Simulation summary

When ureyite (NaCrSi2O6) is calculated with rev-vdW-DF2, the formation energy is -2.6 eV/atom. We ran RPBE on cubic magnesium germanide and found that its computed least direct gap is 0.89 eV. Experimentally, it has a smallest direct gap of 1.64 eV. When bismuth iron oxide (Bi2Fe4O9) [Pbam] is calculated with r2SCAN, corrected for spin-orbit coupling, the formation energy is -1.5 eV/atom. We ran DD-RSH-CAM with r2SCAN's spin-orbit coupling on CsBi3Se5 [Pnma] (on the r2SCAN+rVV10 structure) and found that its computed band gap is 1.0 eV. When NaI [Fm-3m] (on the r2SCAN+rVV10 structure) is calculated with r2SCAN+rVV10 with independent particles and G0W0's gap, at 589 nm, the refractive index is 1.78 and the birefringence is 0.000. In experiments on NaI (Fm-3m), the refractive index is 1.774 (cubic, at 589 nm). We ran r2SCANh on NdScO3 (neodymium scandate) [Pnma] and found that its electronic permittivity is 4.31. When beta-lead fluoride is calculated with rev-vdW-DF2, the volume is 18 Å³/atom. When it is measured, the volume is 18.02 Å³/atom (diffraction). We ran PBEsol, harmonic, on the crystal relaxed again in that on spinel zinc gallate and found that its highest phonon at Γ with LO-TO splitting is 683 cm⁻¹. When tetragonal BiOBr [P4/nmm] is calculated with PBE, the formation energy is -1.1 eV/atom. When it is measured, the formation enthalpy is -297 kJ/mol, or -1.03 eV/atom. When chalcostibite copper antimony disulfide is calculated with optB86b-vdW, the formation energy is -0.3 eV/atom. As measured, CuSbS2 (Pnma) has a formation enthalpy of -126.9 kJ/mol (powder, 298 K, EMF with a Cu+ solid electrolyte). We ran PBE on anosovite-type tantalum(V) nitride and found that its lattice constant a is 3.902 Å, its lattice constant b is 10.310 Å and its lattice constant c is 10.344 Å. Measurements on Ta3N5 (Cmcm) find a = 3.886, b = 10.212, c = 10.262 Å (diffraction, on the paper's own axes). We ran PBE+U on NaMnF3 (sodium manganese trifluoride) [Pnma] and found that its volume is 13 Å³/atom. In experiments on it, the volume is 12.76 Å³/atom (diffraction). We ran PET-OMATPES (a learned potential that was trained on r2SCAN), at its own relaxed structure and not DFT's on full-Heusler Pd2HfIn and found that its formation energy is -0.7 eV/atom. We ran PBEsol on scheelite YLF (remark: the highest of several in any direction) and found that its LO phonon at Γ is 570 cm⁻¹. We ran B3LYP on rock-salt tantalum carbide [Fm-3m] and found that its elastic constant C33 is 688 GPa, its elastic constant C44 is 194 GPa and its elastic constant C66 is 194 GPa. When it is measured, the C44 is 190 GPa (B1, single crystal, neutron data). When cubic silicon diarsenide (geometry: r2SCAN) is calculated with PBEsol-1/2, the computed band gap is 0.0 eV. When rutile nickel fluoride [P4_2/mnm] is calculated with optB88-vdW, the formation energy is -1.9 eV/atom. Experiment gives it a formation enthalpy of -2.28 eV/atom (298 K). We ran rev-vdW-DF2 on cotunnite-type barium hydride and found that its volume is 18 Å³/atom. As measured, it has a volume of 18.54 Å³/atom (diffraction). When B1 potassium iodide is calculated with r2SCAN+D3, the lattice constant a is 7.018 Å. Experiment gives it a = 7.052 Å (NaCl structure, x-ray diffraction). When D022 VNi3 [I4/mmm] is calculated with MS2, the formation energy is -0.2 eV/atom. We ran r2SCAN on YInO3 [P63cm] and found that its computed band gap is 2.6 eV. When YInO3 (P63cm) is measured, the band gap is 3.8 eV (powder, diffuse reflectance edge). We ran RPBE on YAG (YAG) [Ia-3d] and found that its longitudinal speed of sound is 8.14 km/s, its transverse speed of sound is 4.75 km/s and its Debye temperature is 698 K. Experimentally, Y3Al5O12 (Ia-3d) has a longitudinal speed of sound of 8.6 km/s (Voigt-Reuss-Hill average of measured elastic constants), a transverse speed of sound of 4.95 km/s and a Debye temperature of 754 K (cubic, single crystal). We ran r2SCAN on Ba4Ru3O10 [Cmce] and found that its formation energy is -2.2 eV/atom. When B1 lithium hydride is calculated with PBE+D3, the electronic permittivity is 4.56. When LiH (Fm-3m) is measured, the electronic permittivity is 3.6 (NaCl type, infrared reflectivity oscillator fit).